Computed values

formula	space group	system	method	remark	result	observed
Cs₃Na₆SbAs₂O₁₂	I222	shear strain of +1.5% between the [010] and [001] directions	DFT (PBEsol)	-	electron band mass 0.49 m0	-
Hf₅TaVC₃	P3m1	-	DFT (r2SCAN)	-	magnetic moment per atom 0.18 μB per atom	-
TaMo₂	Fd3̄m	in the TaCr₂ lattice	DFT (r2SCAN)	-	compression modulus 524 GPa	-
MgSc2SiSe6	R-3	-	DFT (r2SCAN)	doubtful	electron band mass 1.35 m0	-
NaLiZnTe₂	P3m1	+1.5% equibiaxial strain in (0001)	hybrid DFT (HSE06)	-	cell length a 4.538 angstrom; unit-cell parameter c 7.583 angstrom; density 4.304 g/cm^3; nearest-neighbor distance averaged over all atoms 2.788 angstrom; min. Li–1NN distance 2.724 angstrom; maximum distance from Li to its first-shell neighbors 3.228 angstrom	-
MgS	P63mc	-	hybrid DFT (HSE06)	-	average volume per atom 22.6 Å3/atom	MgS (Fm-3m): volume 17.61 Å³/atom (diffraction)
MgV₂O₄	I4₁/amd	10 GPa	SevenNet-0 (machine-learned potential)	doubtful	average volume per atom 10.5 Å3/atom	MgV2O4 (Fd-3m) at ambient pressure: volume 10.66 Å³/atom (diffraction)
NiAgCu₂	P2/m	+2% equibiaxial strain in (100)	SCAN	-	electronic density of states near the Fermi level (within about 0.2 eV) 0.477 states/eV per atom; avg. Fermi velocity v_F 5.355 10⁵ m/s; strain energy E_s 6.336 meV per atom; average in-plane normal stress (+ tensile, − compressive) 4.849 GPa	-
InGa4Al2As7	R3m	-	MACE-MPA-0 (machine-learned potential)	-	formation energy -0.36 eV/atom	-
YMn₂O₆	P3̄1m	-	DFT (LDA)	-	electronic density of states near the Fermi level (within about 0.2 eV) 0.556 states/eV per atom; spin polarisation near the Fermi level 100 %; max. atomic spin moment m_s 2.077 Bohr magnetons	-
CClF3	Cmc21	at 3 GPa	DFT (LDA)	-	average volume per atom 12.2 Å3/atom	-
Ga₅AlP₂As₄	Pmm2	-	DFT (PBEsol)	-	harmonic average of the effective mass of holes over crystal directions 0.147 m0; VRH shear modulus G 45.58 GPa; Young's modulus (Voigt–Reuss–Hill average) 113.7 GPa; Hill-averaged Poisson ratio 0.247; Vickers hardness predicted by an empirical model 6.882 GPa	-
La₅ZnPb₃	P6₃/mcm	-	r2SCAN+rVV10	-	average volume per atom 31.8 Å3/atom	-
FeSnNi₆	P4/mmm	-	WC	-	magnetic moment per atom 0.62 μB per atom	-
CuAgSbO₃	Pc	5 GPa	DFT (r2SCAN)	-	average volume per atom 12.6 Å3/atom	-
SnY₄S₇	P3̄m1	-	hybrid DFT (HSE06)	-	calculated direct band gap 2.113 eV	-
Cd₆ZrO₈	Fm3̄m	2 GPa	HSE12s	-	calculated direct band gap 1.902 eV	-
Cr₂PdTe₆	P3̄1m	2 GPa	DFT (r2SCAN)	-	electronic density of states near the Fermi level (within about 0.2 eV) 0.356 states/eV per atom; spin polarisation near the Fermi level 27.36 %; max. atomic spin moment m_s 2.715 Bohr magnetons	-
Ru₅Rh₃	Im3̄m	-	DFT (PBEsol)	-	magnetic moment per atom 0.28 μB per atom	-
carbon diselenide	Cmce	3 GPa	HSE06+D3(BJ)	-	electron band mass 0.68 m0	-
Hf₃Ru₄Zn	R3̄m	+3% equibiaxial strain in (0001)	hybrid DFT (HSE06)	-	average volume per atom 16.6 Å3/atom	-
TaCoTe2	P21/c	at 4.5 GPa	r2SCAN+D3(BJ)	-	electronic density of states near the Fermi level (within about 0.4 eV) 0.686 states/eV per atom	-
Ni₁₀AlGaAs₂	I4/mmm	-	hybrid DFT (HSE06)	-	average volume per atom 11.8 Å3/atom	-
LaRuMnSi₂	I4̄m2	-	PET-OMat-S (machine-learned potential)	-	VRH shear modulus G 69.49 GPa; Young's modulus (Voigt–Reuss–Hill average) 173.4 GPa; single-crystal elastic constant C11 205.7 GPa; single-crystal elastic constant C12 80.79 GPa; single-crystal elastic constant C13 80.49 GPa; single-crystal elastic constant C33 149.6 GPa	-